{"compound": "Ni7Ge", "space_group": "P-6m2", "system": "+3.6% biaxial strain in the (0001) plane", "method": "HSE06", "remark": "doubtful: the cell isn't fully relaxed", "calculated band gap [eV]": 0.0}
{"compound": "ordered In0.25Ga0.75P", "space_group": "No. 156", "system": "-3% biaxial strain in the (10-10) plane", "method": "rev-vdW-DF2", "hole mass (harmonic mean over directions) [m_e]": 0.279, "energy relative to the unstrained cell [meV/atom]": 20.94, "mean in-plane stress, positive in tension [GPa]": -5.197}
{"compound": "CoIn2", "space_group": "No. 70", "system": "+1.5% uniaxial strain along [001]", "method": "MACE-MPA-0 (machine-learned potential)", "volume [Å³ per atom]": 19, "measured": "unstrained CoIn2 (Fddd): volume 18.46 Å³/atom (diffraction)"}
{"compound": "La2SiZn3", "space_group": "No. 69", "method": "r2SCAN", "density [g/cm³]": 6.112, "mean distance to the nearest neighbour [Å]": 2.747, "lattice constant a [Å]": 8.132, "lattice constant b [Å]": 8.822, "lattice constant c [Å]": 15.21, "mean distance from the La site to its 14 nearest neighbours [Å]": 3.370}
{"compound": "lithium aluminum diselenide", "space_group": "No. 122", "system": "-2.4% uniaxial strain along [100], other dimensions held", "method": "PET-OMAD-S (machine-learned potential)", "energy relative to the unstrained cell [meV/atom]": 2.263, "uniaxial stress, positive in tension [GPa]": -1.338}
{"compound": "MoPd4", "space_group": "No. 87", "method": "PBEsol", "calculated band gap [eV]": 0.0}
{"compound": "RuNi3", "space_group": "Pm-3m", "method": "r2SCAN", "formation energy [eV per atom]": 0.2}
{"compound": "ordered Hg0.375Zn0.625S0.75Te0.25", "space_group": "No. 156", "system": "+1% uniaxial strain along [0001]", "method": "r2SCAN", "mean transverse strain [%]": -0.293}
{"compound": "ordered Mg0.5Cd0.5Se0.5Te0.5", "space_group": "No. 160", "system": "+1% biaxial strain in the (10-10) plane", "method": "evGW0@PBEsol", "calculated band gap [eV]": 1.8}
{"compound": "Cs2U2O7", "space_group": "C2/m", "system": "+1.5% biaxial strain in the (001) plane", "method": "PET-OMat-S (machine-learned potential)", "energy relative to the unstrained cell [meV/atom]": 4.870, "mean in-plane stress, positive in tension [GPa]": 2.453}
{"compound": "C6H21GaN3P", "space_group": "No. 9", "method": "optPBE-vdW", "electron effective mass [electron masses]": 0.96}
{"compound": "ordered ZrS1.5Se0.5", "space_group": "No. 42", "system": "at 4 GPa", "method": "rVV10", "longest distance from Se to its first shell of neighbours [Å]": 2.391, "change in volume [%]": -3.896}